compound	symmetry	case	method	calculated E_gap [eV]	experimental value
HfS₂	-	2D form	MS2	1.50	-
ZnIn2Se4	C2	-	HSE06@PBE	1.82	ZnIn2Se4 (I-4): band gap 1.82 eV
WHfTe4	-	sheet	HSEsol	0.00	-
YAgO₂	P6₃/mmc, #194	+3.6% biaxial strain in the (0001) plane, other dimensions held	optB88-vdW	2.44	-